First-principles data

With LAK, we obtain for δ-SnAu (uniaxially strained by -1.5% along [0001]) a volume of 24.7 Å³/atom. Experimentally, unstrained SnAu (P63/mmc) has a volume of 22.35 Å³/atom (diffraction). With PBEsol, we obtain for Pd3CrAs2 in Ibam a volume of 15.1 Å³/atom. Calculations on Ni2AgSn in Ama2 (at 8 GPa) with PBEsol yield a volume of 13.6 Å³/atom. With PET-MAD-S 1.6 (machine-learned potential), we obtain for WZn2MgN4 in I-42m a volume of 12.3 Å³/atom. Calculations on UMgBa2O6 in Fm-3m ((111) biaxial strain, ε = +1%) with r2SCAN yield a volume of 15.0 Å³/atom. With LDA, we obtain for TiMoCN in R3m a volume of 9.6 Å³/atom. Calculations on C15 Os2Np with MACE-MPA-0 (machine-learned potential) yield a volume of 17.7 Å³/atom. Experimentally, it has a volume of 17.78 Å³/atom (diffraction). Calculations on PbSn3Te4 in Pm-3m (at 3 GPa) with MS1 yield a volume of 30.2 Å³/atom. With PBEsol, we obtain for Sr2CoO2ClI in I4mm a volume of 19.8 Å³/atom. Calculations on GaScY2N4 in Pmm2 with PBEsol yield a volume of 12.4 Å³/atom. Calculations on InPd2Zn in P4/mmm with PBEsol yield a volume of 15.4 Å³/atom. Calculations on NiSr2F6 in P-3m1 with PBEsol+U yield a volume of 12.3 Å³/atom. Calculations on Tl3Ru2Ti3 in P-62m with MACE-MPA-0 (machine-learned potential) yield a volume of 18.2 Å³/atom. Calculations on Pd6NiGa in P4/mmm with PET-OMat-S (machine-learned potential) yield a volume of 14.7 Å³/atom. With r²SCAN-L, we obtain for Ga5InP3Sb3 in P3m1 a volume of 25.5 Å³/atom. Calculations on Zn2Sb2O7 in C2/m (uniaxially strained by +2.4% along [001]) with r2SCAN yield a volume of 14.4 Å³/atom. Calculations on W2AlInO8 in P-3m1 with PBEsol yield a volume of 16.2 Å³/atom. Calculations on Lu3O8 in P-62m with LDA+U yield a volume of 13.3 Å³/atom. With PET-OMAD-S+D3(BJ) (machine-learned potential), we obtain for Bi7SbS12 in Pm a volume of 22.8 Å³/atom. Calculations on C8H6Te2 in P21/c with r²SCAN+rVV10 yield a volume of 13.3 Å³/atom. With MACE-MPA-0 (machine-learned potential), we obtain for Ba6MoW3O18 in R3 a volume of 15.6 Å³/atom. With PBEsol+D3(BJ), we obtain for InNa5F8 in R-3m (relaxed from C2/m) a volume of 14.7 Å³/atom. Calculations on Cu4KRbCl4I2 in Pm with HSE06 yield a volume of 28.3 Å³/atom. With PBEsol, we obtain for In2O3 in C2/m a volume of 12.3 Å³/atom. In the lab, In2O3 (R-3c) shows a volume of 12.61 Å³/atom (diffraction). With r2SCAN, we obtain for AlCdF5 in Immm a volume of 13.1 Å³/atom. Calculations on SnSi6C7 in Imm2 with HSE06 yield a volume of 10.9 Å³/atom. With LDA, we obtain for Ni4VNb in Pmmn a volume of 11.5 Å³/atom. Calculations on In3Pd4 in I4/mmm with SOGGA11 yield a volume of 18.6 Å³/atom. Calculations on Hf3SnSe7Te in P3m1 with rev-vdW-DF2 yield a volume of 26.0 Å³/atom. Calculations on La3AuN3 in P4/mmm (+2.25% uniaxial strain along [100]) with HSE06 yield a volume of 18.5 Å³/atom. With r2SCAN, we obtain for Au3AsSe4 in P-43m a volume of 25.7 Å³/atom. With OFR2, we obtain for FeLaCN in P4/nmm (at 20 GPa) a volume of 11.1 Å³/atom.